Simulation summary

When C (cubic, Fd-3m) is measured, the longitudinal speed of sound is 18.2 km/s. When C (diamond, Fd-3m) is measured, the shear modulus is 536 GPa (isotropic-solid value), the Young's modulus is 1000 GPa, the Poisson's ratio is 0.07 (298 K) and the Knoop hardness is 7000 kgf/mm², or 68.65 GPa (298 K). At the Tersoff (force field) level, BC8 carbon shows a VRH shear modulus G of 356.0 GPa, a Hill Young's modulus EH of 816.7 GPa, an energy relative to the P63/mmc phase of 772.0 meV atom⁻¹, a Poisson's ratio from the Hill-averaged bulk and shear moduli of 0.147, a Vickers hardness (empirical model) of 53.76 GPa and a longitudinal wave velocity of the polycrystalline aggregate of 15.35 km/s.

According to SevenNet-l3i5 (machine-learned potential), PtAg4 (space group Immm) has an E_form of 0.02 eV per atom.

According to DFT (r2SCAN), nitratine (NaNO3) (space group R-3c) (-3% biaxial strain in the (0001) plane) has an energy difference ΔE with respect to the unstrained lattice of 6.029 meV atom⁻¹ and a direction-averaged in-plane stress σip (positive for tension) of -2.339 GPa.

As measured, GaS (P63/mmc) has a smallest direct gap of 3.05 eV. According to DFT (PBEsol), beta-gallium(II) sulfide has a calculated lowest direct band-gap energy E_dir of 1.674 eV.

At the DFT (PBE) level, trigonal lutetium fluoride (LuF3) (space group P-3m1, No. 164) ((0001) plane strained biaxially by +2.4%, remaining dimensions unchanged) shows a mean NN distance of 2.224 angstrom, a minimum first-shell distance around F of 2.126 angstrom and a d_max from F to its first coordination shell of 2.415 angstrom.

At the DFT (PBE) level, WNb (space group Pm-3m) shows a DOS near EF (about ±0.2 eV) of 0.619 states/eV per atom and an average band velocity magnitude at EF of 7.797 10⁵ m/s.

At the DFT (PBE) level, rhombohedral NaAgClBr (space group R3m, No. 160) shows a V/N of 24.4 Å³ per atom.

According to SevenNet-0 (machine-learned potential), trigonal VMo2N3 (space group P-3m1, No. 164) has a VRH shear modulus G of 142.9 GPa, a Hill Young's modulus EH of 379.6 GPa and a relative energy vs. P-6m2 ordering of -19.59 meV atom⁻¹.

According to DFT (r2SCAN), a two-dimensional (2D) nanosheet of Pt2Se3S has a calculated Eg of 1.69 eV.

At the DFT (PBE) level, monoclinic HfSnO4 (space group P2/c, No. 13) ((010) in-plane biaxial strain of -2.4%) shows an energy difference ΔE with respect to the unstrained lattice of 9.356 meV atom⁻¹ and a direction-averaged in-plane stress σip (positive for tension) of -4.271 GPa.

According to DFT (r2SCAN), Ag3As (space group Pmm2) has an E_form of 0.13 eV per atom.

At the MACE-MPA-0 (machine-learned potential) level, rhombohedral InGaO3 (space group R-3, No. 148) ((0001) in-plane biaxial strain of +1.6%) shows an energy difference ΔE with respect to the unstrained lattice of 6.223 meV atom⁻¹ and a direction-averaged in-plane stress σip (positive for tension) of 5.304 GPa.